cubic BiAu₄Ba₄Sb₃ [P4̄3m] by SevenNet-0 (machine-learned potential) → cell volume per atom 33.8 Å^3/atom
rhombohedral Al₂In₃P₂Sb₃ [R3m] by DFT (LDA) → elastic tensor component C44 25.63 GPa, Poisson's ratio (Voigt–Reuss–Hill average) 0.291, calculated Vickers hardness (empirical relation) 4.202 GPa, vL (polycrystal) 4.383 km s⁻¹, S-wave velocity of the polycrystalline material 2.381 km s⁻¹, Debye temperature from elastic constants 260.6 K
InN [F-43m], at 7.5 GPa by r²SCANh → cell volume per atom 14.8 Å^3/atom; vs observed: InN (P63mc) at ambient pressure: volume 15.39 Å³/atom (diffraction)
Sr2Ag8ZnHg [P-6m2] by rMS-RPBEl → DOS within ~0.4 eV of EF 0.366 states/eV per atom
tetragonal Cu₃GeS₄ [I4̄2m] by MACE-MPA-0 (machine-learned potential) → cell volume per atom 18.4 Å^3/atom; vs observed: Cu3GeS4 (C2/c): volume 28.57 Å³/atom (296 K, diffraction)
orthorhombic NiBa₂N₂ [Fmmm] by SevenNet-l3i5 (machine-learned potential) → formation energy from the elements -0.44 eV per atom
rhombohedral AlGa₃BP₅ [R3m] by hybrid DFT (HSE06) → formation energy from the elements -0.38 eV per atom
trigonal Ga₄N₃As [P3m1] by GFN1-xTB (tight binding) → cell volume per atom 15.7 Å^3/atom
hexagonal Zn₃Pd₂Sc [P6/mmm] by DFT (r2SCAN) → cell volume per atom 16.0 Å^3/atom
hexagonal strontium telluride (SrTe) [P6₃/mmc], +2.4% strain applied along the [112̄0] axis by DFT (r2SCAN) → E_strain 2.900 meV atom⁻¹, uniaxial tensile stress (negative in compression) 1.034 GPa
rhombohedral HgCd₃S₂Se₂ [R3m], +3.38% shear, axes [0001] and [112̄0] by DFT (LDA) → calculated Eg 0.00 eV
orthorhombic AlIr₂ZrY [F222] by DFT (r2SCAN) → DOS within ~0.4 eV of EF 0.671 states/eV per atom
tetragonal SnZnCa [P4/nmm] by MS2 → DOS within ~0.2 eV of EF 0.204 states/eV per atom
MgSb2O6 [C2/m] by HISS+SOC → lowest optical phonon frequency at Γ (imaginary shown as negative) -72.50 cm-1
rhombohedral HfK₂I₆ [R3̄] by HSE06+D3 → calculated Eg 3.24 eV
hexagonal ZnTi₂ [P6̄2m] by optPBE-vdW → formation energy from the elements 0.00 eV per atom